Computed values

post-perovskite CaO<sub>3</sub>Sn
functional: r²SCAN
bulk modulus B: 149 GPa
measured: CaO3Sn (Pnma): bulk modulus 166 GPa (powder, ultrasonic interferometry)

Co<sub>3</sub>Fe<sub>5</sub>Pt<sub>2</sub> (P4/mmm)
functional: SevenNet-l3i5 (machine-learned potential)
formation enthalpy: -0.15 eV atom⁻¹

GeSb<sub>2</sub>Te<sub>4</sub> (Pbam)
functional: MACE-MPA-0 (machine-learned potential)
remark: doubtful: it includes the strain energy of another functional's geometry
formation enthalpy: -0.06 eV atom⁻¹
measured: GeSb2Te4 (layered tetradymite-like, R-3m): formation enthalpy -79.14 kJ/mol (298 K, silver-saturated, extrapolated from 455-505 K, EMF of galvanic cells)

BaAg2GeSeS3 (Cm)
functional: LDA
remark: doubtful: it includes the strain energy of another functional's geometry
enthalpy of mixing ΔH<sub>mix</sub> from the I-42m end members BaAg<sub>2</sub>GeS<sub>4</sub> and BaAg<sub>2</sub>GeSe<sub>4</sub>: 4.972 meV/atom

Ag2CdSnS4 (I-42m)
functional: HSE06
calculated largest energy gap near the Fermi level: 1.367 eV
calculated ε(lowest unoccupied) − ε(highest occupied): 1.367 eV

Sc3Se (P1), neutral Sc vacancy (14-fold site), 32-atom cell
functional: HSE12
density of electronic states g(E) within roughly 0.4 eV on either side of the Fermi level: 0.671 states/eV per atom

FrKCl2 (R-3m), (11-20) surface, 9.3 Å film
functional: HSE12s+SOC
valence band maximum below the vacuum level: 6.57 eV

ordered InP<sub>0.5</sub>As<sub>0.5</sub> (Cm), neutral In vacancy (site 2 of 8), 32-site supercell
functional: r²SCAN
mean radial shift ⟨Δr⟩ of the defect's first neighbours (negative if inward): -0.197 Å
maximum host-atom displacement Δr<sub>max</sub>: 0.375 Å

Ta4Co5, (100) film, about 12 Å thick ({110} on the underlying cubic axes)
functional: rev-vdW-DF2
density of electronic states g(E) within roughly 0.2 eV on either side of the Fermi level: 0.989 states/eV per atom

IrSi<sub>2</sub>Ti<sub>2</sub>(1 0 0) surface (P4/mbm), 12.2 Å thin film
functional: LDA
remark: doubtful: it includes the strain energy of another functional's geometry
γ<sub>surf</sub>: 2.57 J m-2

MgV2P2O10 (C2/m), Cr substituting for V, 1 in 6
functional: PBEsol
energy of substitution: 2.01 eV

ordered Sc<sub>3</sub>AsSe<sub>1.5</sub>S<sub>0.5</sub> (C2)
functional: r2SCAN+rVV10
remark: doubtful: it includes the strain energy of another functional's geometry
formation enthalpy: -1.86 eV atom⁻¹

CuO<sub>3</sub>Sr<sub>2</sub> (Immm)
functional: MACE-MPA-0 (machine-learned potential)
formation enthalpy: -2.22 eV atom⁻¹

cristobalite O<sub>2</sub>Si (P4<sub>1</sub>2<sub>1</sub>2), Pt dopant on a Si site, substitution level 1/8
functional: r²SCAN
remark: doubtful: two programs disagree under PBEsol
energy of substitution: 10.07 eV

Co<sub>3</sub>Ru<sub>7</sub> (P-6m2)
functional: PBEsol+DMFT
largest screened d-shell local moment in the paramagnetic phase: 0.567 Bohr magnetons
largest instantaneous d-shell magnetic moment: 1.606 Bohr magnetons

Au<sub>2</sub>CaMg (R-3m)
functional: PBEsol
elastic constant C<sub>13</sub>: 34.77 GPa
elastic constant C<sub>33</sub>: 34.29 GPa
elastic constant C<sub>44</sub>: 27.34 GPa
ν (Hill average): 0.284
polycrystalline P-wave velocity: 2.923 km/s
shear sound speed (polycrystalline): 1.606 km/s